Simulation summary

1. NiMoO<sub>3</sub> [R-3, no. 148]: WC net magnetization 0.21 μB/atom
2. Co<sub>5</sub>Ni [Cmmm, no. 65], uniaxial strain ε = +1.6% along [100]: r2SCAN+rVV10 net magnetization 1.66 μB/atom
3. Mn<sub>2</sub>CoIn [F-43m, no. 216], +1.2% isotropic strain within the (001) plane: SOGGA (remark: doubtful) net magnetization 0.47 μB/atom; vs expt.: unstrained Mn2CoIn (F-43m): saturation moment per atom = 0.475 μB (polycrystal, 5 K, SQUID)
4. YZrCo<sub>2</sub> [P4/mmm, no. 123]: MS0 (remark: doubtful) net magnetization 0.38 μB/atom
5. CoNi<sub>2</sub>Pd<sub>2</sub>Cu<sub>3</sub> [P4mm, no. 99]: r2SCAN meta-GGA net magnetization 0.44 μB/atom
6. hexagonal Mn3Sn [P63/mmc]: DFT (PBEsol) net magnetization 1.25 μB/atom
7. VSe [P6<sub>3</sub>/mmc, no. 194], +2.4% isotropic strain within the (10-10) plane: v2-sregTM (remark: not the ground state) net magnetization 1.47 μB/atom
8. Mn<sub>2</sub>B<sub>2</sub>Ga [Cmmm, no. 65]: DFT (PBEsol) net magnetization 0.15 μB/atom
9. spinel Ni<sub>2</sub>GeO<sub>4</sub>, under uniaxial strain of +3% in the [110] direction, other dimensions fixed: PBEsol+U net magnetization 0.57 μB/atom
10. CaFeAs<sub>2</sub>O<sub>6</sub> [R3, no. 146]: CAM-B3LYP net magnetization 0.40 μB/atom
11. Ag<sub>2</sub>FeCuP<sub>2</sub>O<sub>8</sub> [P-4, no. 81], uniaxial strain ε = -1.5% along [001]: r2SCAN meta-GGA net magnetization 0.36 μB/atom
12. Co<sub>5</sub>Cu<sub>3</sub> [R-3m, no. 166], +0.75% isotropic strain within the (0001) plane: BEEF-vdW net magnetization 1.02 μB/atom